Calculations on the lanthanum manganese iron silicide La4MnFe3Si4 [P-4m2] (+1.5% (110) biaxial strain) with DFT (PBEsol) yield a net magnetization of 0.13 μ_B/atom. In the lab, CrNiAs (P-62m) shows a saturation moment per atom of 0.3713 μB (powder, 4.2 K, SQUID magnetometry). Calculations on CrNiAs [P-62m] with DFT (r2SCAN) yield a net magnetization of 1.04 μ_B/atom. With DFT (PBEsol), we obtain for Mn5Pt2Pd3 intermetallic [P2/m] a net magnetization of 2.21 μ_B/atom. In experiments on Co2FeAl (Fm-3m), the saturation moment per atom is 1.3 μB (Heusler, polycrystal, 4.2 K, SQUID magnetometry). With DFT (r2SCAN), we obtain for full-Heusler Co2FeAl a net magnetization of 1.26 μ_B/atom. Calculations on MnLi [Pm-3m] with PW91 yield a net magnetization of 0.00 μ_B/atom. With DFT (PBEsol), we obtain for CaFeO2 [P4/mmm] a net magnetization of 0.69 μ_B/atom. In the lab, MgFe2O4 (Fd-3m) shows a saturation moment per atom of 0.157 μB (spinel, extrapolated to 0 K). Calculations on MgFe2O4 [Fd-3m] with DFT (PBEsol) (remark: not the ground state) yield a net magnetization of 1.21 μ_B/atom. Calculations on the hafnium niobium titanium oxide Hf2NbTiO8 [P-42m] (+0.8% axial strain in the [001] direction) with DFT (PBE) yield a net magnetization of 0.08 μ_B/atom.